Calculated properties

Calculations on the lithium vanadium oxide Li₃VO₄ [#13] with r2SCAN yield a volume of 8 Å³ per atom. Measurements on Li3VO4 (Pmn21) find a volume of 10.65 Å³/atom (diffraction). Calculations on Ge substituting for Ga in AgCuGa [P-6m2] (1 in 12) with PBEsol yield a density of states within about 0.4 eV of the Fermi level of 0.284 states/eV per atom. With PBEsol+DMFT, we obtain for ε-Ti₂N [#136] a calculated band gap of 0.0 eV. Calculations on a neutral Ga vacancy (site 2 of 3) in ordered In₀.₂₅Ga₀.₇₅P₀.₂₅As₀.₇₅ [#160] (32-atom cell, from the pure elements) with r2SCAN yield a formation energy of 4.0 eV.